DFT results

According to GFN1-xTB (tight binding), ordered Sn0.2Si0.8 [#8] (+0.5% biaxial strain parallel to (010)) has a volume of 23.7 Å³/atom.
At the PBE level, Ba2SbNbO6 [#38] shows a volume of 16.9 Å³/atom.
At the PBE level, NaZrS2 [#160] shows a volume of 20.3 Å³/atom.
According to r2SCAN, ordered In0.75Al0.25Sb0.25As0.75 [#156] has a volume of 28.7 Å³/atom.
At the rev-vdW-DF2 level, NbMo3Se8 [#187] shows a volume of 20.8 Å³/atom.
At the MACE-MPA-0 (machine-learned potential) level, AgGaOS [R3m] shows a volume of 14.8 Å³/atom.
At the PBEsol level, InGa2PBi2 [#119] shows a volume of 29.2 Å³/atom.
According to PET-OMAD-S (machine-learned potential), NaCuBr2 [#166] has a volume of 21.6 Å³/atom.
According to r2SCAN, ordered Cd0.5Zn0.5Te [#8] has a volume of 31.8 Å³/atom.
According to PBEsol, ordered SnSe0.875Te0.125 [#12] has a volume of 26.8 Å³/atom.
According to PET-OMat-S (machine-learned potential), FeCdSi2 [#31] (under 6 GPa pressure) has a volume of 15.8 Å³/atom.
At the r2SCAN+rVV10 level, diamond-cubic Ge (under 1.5 GPa pressure) shows a volume of 22.2 Å³/atom. When Ge (Fd-3m) at ambient pressure is measured, the volume is 22.64 Å³/atom (298 K, diffraction).
At the PBEsol level, MoAl [#65] (under uniaxial strain of +3% in the [100] direction) shows a volume of 15.1 Å³/atom.
At the GFN1-xTB (tight binding) level, CuAu-ordered Ga0.5In0.5P shows a volume of 24.1 Å³/atom.
At the PET-OMAD-S (machine-learned potential) level, Ag5PS4Cl2 [#38] shows a volume of 20.5 Å³/atom. When it is measured, the volume is 21.53 Å³/atom (diffraction).
At the rev-vdW-DF2 level, Pb4SiC3 [P3m1] (at 6 GPa) shows a volume of 19.1 Å³/atom.
At the PBE+U level, Gd5CoTl3 [#193] shows a volume of 27.8 Å³/atom.
At the WC level, Cd3S2Te [#119] shows a volume of 27.8 Å³/atom.
According to LDA, gamma-MoC [P-6m2] has a volume of 10.0 Å³/atom.
At the GFN1-xTB (tight binding) level, CuPt-ordered GaAlAs2 [R3m] (+0.75% uniaxial strain along [0001]) shows a volume of 22.9 Å³/atom.
At the rigid-ion Morse (force field) level, BaSrTi2O6 [Fm-3m] (-1.2% biaxial strain in the (110) plane) shows a volume of 12.3 Å³/atom.
According to LDA, GeSi2C2 [R3m] has a volume of 12.6 Å³/atom.
According to PBE, V2Rh3Ge [#194] has a volume of 14.7 Å³/atom.
According to rVV10, ordered Sn0.5Ge0.5S [#31] has a volume of 24.1 Å³/atom.